Computed values

Crystal, Symmetry, System, Functional, Remark, Result, observed
Pt2Pd, No. 139, -, DFT (PBEsol), -, DOS within ~0.2 eV of E_F 1.880 states/eV per atom; average band velocity magnitude at E_F 3.426 10⁵ m/s; direction-averaged Drude plasma frequency 7.695 eV; intraband plasma energy for polarisation parallel to the basal plane 7.721 eV; intraband plasma energy for polarisation parallel to the c axis 7.643 eV; direction-averaged resistivity scaling figure of merit (ρ_0λ) 4.039 10⁻¹⁶ Ω m², -
Fe, Fm-3m, at 5 GPa, WC, doubtful, DOS within ~0.2 eV of E_F 1.585 states/eV per atom; average band velocity magnitude at E_F 3.811 10⁵ m/s, -
full-Heusler FeCo2Ga, -, biaxially strained by +2.4% in the (001) plane, DFT (r2SCAN), -, "DOS within ~0.2 eV of E_F 0.466 states/eV per atom; average band velocity magnitude at E_F 4.391 10⁵ m/s; spin polarisation in the vicinity of the Fermi level -21.50 %; largest atomic spin magnetic moment 2.980 Bohr magnetons; strain energy per atom 10.34 meV per atom; average in-plane normal stress (+ tensile, − compressive) 5.705 GPa", -
Zr2CrMn2Fe, No. 12, -, EV93, doubtful, DOS within ~0.2 eV of E_F 0.796 states/eV per atom; spin polarisation in the vicinity of the Fermi level 9.26 %; largest atomic spin magnetic moment 2.442 Bohr magnetons, -
Ba2AuIn3, No. 8, under 8 GPa, r²SCAN+SOC, -, DOS within ~0.2 eV of E_F 0.623 states/eV per atom, -
Li3Cu, No. 225, -, WC, -, DOS within ~0.2 eV of E_F 0.378 states/eV per atom; average band velocity magnitude at E_F 7.138 10⁵ m/s; shear modulus (VRH average) 8.23 GPa; aggregate Young's modulus Y (VRH) 22.51 GPa; single-crystal elastic constant C11 30.18 GPa; single-crystal elastic constant C12 27.46 GPa, -
YMn2Ga2C, P4/mmm, -, hybrid DFT (HSE06), -, DOS within ~0.2 eV of E_F 0.325 states/eV per atom; spin polarisation in the vicinity of the Fermi level -9.21 %; largest atomic spin magnetic moment 3.279 Bohr magnetons, -
Hf3Sn, No. 223, with the lattice vectors of Nb3Sn, DFT (PBEsol), -, DOS within ~0.2 eV of E_F 1.057 states/eV per atom, -
TaPd2Al, No. 123, -, DFT (LDA), -, DOS within ~0.2 eV of E_F 0.606 states/eV per atom; average band velocity magnitude at E_F 5.229 10⁵ m/s, -
YScC, P2/m, +0.8% uniaxial strain along [010], AM05, -, DOS within ~0.2 eV of E_F 0.918 states/eV per atom; strain energy per atom 0.590 meV per atom; σ_uniaxial (tensile > 0) 1.113 GPa, -
ordered NbS1.5Se0.5, No. 6, -, HSE06+D3(BJ), -, DOS within ~0.2 eV of E_F 0.446 states/eV per atom, -
GaAl3N3P, P3m1, -, BEEF-vdW, -, DOS within ~0.2 eV of E_F 0.153 states/eV per atom, -
InGeSb2, No. 166, with the lattice vectors of InSnSb2, PBEsol+SOC, -, DOS within ~0.2 eV of E_F 0.586 states/eV per atom; average band velocity magnitude at E_F 8.927 10⁵ m/s, -
BaHgGa2Al, No. 119, -, DFT (LDA), -, DOS within ~0.2 eV of E_F 0.288 states/eV per atom, -
W2MoSi, No. 40, -, r²SCAN+SOC, doubtful, DOS within ~0.2 eV of E_F 0.427 states/eV per atom, -
Au2CrO2, No. 164, "+1% equibiaxial strain in (0001), other strain components zero", AM05, doubtful, DOS within ~0.2 eV of E_F 0.486 states/eV per atom, -
Ag4Al, No. 71, under 5 GPa, hybrid DFT (HSE06), -, DOS within ~0.2 eV of E_F 0.204 states/eV per atom, -
TiCuAl4, I4/mmm, -, WC, -, DOS within ~0.2 eV of E_F 0.941 states/eV per atom, -
Ta3VC2, No. 6, with the lattice vectors of Ta3NbC2, hybrid DFT (HSE06), -, DOS within ~0.2 eV of E_F 0.272 states/eV per atom, -
TiWTaC3, No. 156, -, r²SCAN+rVV10, -, DOS within ~0.2 eV of E_F 0.345 states/eV per atom, -
Sc3Rh2Ag, No. 123, -, r²SCAN+SOC, doubtful, DOS within ~0.2 eV of E_F 0.460 states/eV per atom, -
MnP-type PdSi, -, biaxially strained by -3.6% in the (100) plane, hybrid DFT (HSE06), -, "DOS within ~0.2 eV of E_F 0.216 states/eV per atom; strain energy per atom 37.05 meV per atom; average in-plane normal stress (+ tensile, − compressive) -10.09 GPa", -
W2Si3C5, No. 160, -, rev-vdW-DF2, -, DOS within ~0.2 eV of E_F 0.286 states/eV per atom, -
Hf3NbC2N2, No. 25, -, DFT (PBEsol), -, DOS within ~0.2 eV of E_F 0.249 states/eV per atom; shear modulus (VRH average) 187.8 GPa; aggregate Young's modulus Y (VRH) 459.3 GPa; Poisson's ratio (Voigt–Reuss–Hill average) 0.223; polycrystalline P-wave velocity 6.566 km/s; polycrystalline shear wave velocity 3.921 km/s, -
Mn3Sn, No. 225, -, DFT (r2SCAN), not the ground state, DOS within ~0.2 eV of E_F 0.794 states/eV per atom; average band velocity magnitude at E_F 3.790 10⁵ m/s; spin polarisation in the vicinity of the Fermi level -56.12 %; largest atomic spin magnetic moment 3.975 Bohr magnetons, "Mn3Sn (P63/mmc): ordered moment = 3 μB (for Mn, by neutron diffraction)"
CuFeSe2, P-4m2, -, r²SCAN+rVV10, not the ground state, DOS within ~0.2 eV of E_F 0.548 states/eV per atom; average band velocity magnitude at E_F 2.914 10⁵ m/s; spin polarisation in the vicinity of the Fermi level -0.60 %; largest atomic spin magnetic moment 3.458 Bohr magnetons, -
MgAu2Sn, No. 123, -, WC, -, DOS within ~0.2 eV of E_F 0.323 states/eV per atom, -
MoNi, No. 11, -, mBEEF, -, DOS within ~0.2 eV of E_F 0.860 states/eV per atom, -
Y2CuAl, No. 225, -, WC, -, DOS within ~0.2 eV of E_F 0.883 states/eV per atom; average band velocity magnitude at E_F 2.510 10⁵ m/s, -
ScSnTe, No. 129, "+1% equibiaxial strain in (001), other strain components zero", TM, -, "DOS within ~0.2 eV of E_F 0.509 states/eV per atom; strain energy per atom 2.354 meV per atom; average in-plane normal stress (+ tensile, − compressive) 1.837 GPa", -
BaMn2Sb2, I4/mmm, -, DFT (PBEsol), not the ground state, DOS within ~0.2 eV of E_F 0.878 states/eV per atom; spin polarisation in the vicinity of the Fermi level -39.74 %; largest atomic spin magnetic moment 3.452 Bohr magnetons, "ordered moment = 3.83 μB (tetragonal ThCr2Si2-type, single crystal, for Mn, 6 K, single-crystal neutron diffraction)"
La2RhAuC, P4/mmm, -, hybrid DFT (HSE06), -, DOS within ~0.2 eV of E_F 0.368 states/eV per atom; shear modulus (VRH average) 41.84 GPa; aggregate Young's modulus Y (VRH) 110.3 GPa; single-crystal elastic constant C11 169.5 GPa; single-crystal elastic constant C12 50.15 GPa; single-crystal elastic constant C13 46.11 GPa, -